First-principles data

crystal; space group; functional; result; experimental value
Mn2OF3; C2/m; hybrid DFT (HSE06); calculated minimum direct band gap 0.06 eV; -
KLiYF5; P21/c; hybrid DFT (HSE06); "calculated minimum direct band gap 9.44 eV; calculated electronic band gap E_g with SOC included 9.44 eV"; -
ZrSnF6; Cmme; hybrid DFT (HSE06); "calculated minimum direct band gap 5.34 eV; calculated electronic band gap E_g with SOC included 5.29 eV; calculated spin-orbit-corrected direct band-gap energy 5.29 eV"; -
Mn3PSe8; R-3m; hybrid DFT (HSE06); calculated minimum direct band gap 0.23 eV; -
beta-Sr2CrO4; Pna21; hybrid DFT (HSE06); calculated minimum direct band gap 3.61 eV; Sr2CrO4 (I4/mmm): band gap 0.3 eV (film, in-plane optical conductivity)
Fr2CuBrCl6; I4/mmm; hybrid DFT (HSE06); "calculated minimum direct band gap 1.42 eV; calculated electronic band gap E_g with SOC included 1.33 eV; calculated spin-orbit-corrected direct band-gap energy 1.33 eV"; -
Ce2O2(CN2); P6_3/mmc; hybrid DFT (HSE06); calculated minimum direct band gap 3.25 eV; -
Mg2GaSbN4; Pmn2_1; hybrid DFT (HSE06); "calculated minimum direct band gap 2.64 eV; calculated electronic band gap E_g with SOC included 2.64 eV; calculated spin-orbit-corrected direct band-gap energy 2.64 eV"; -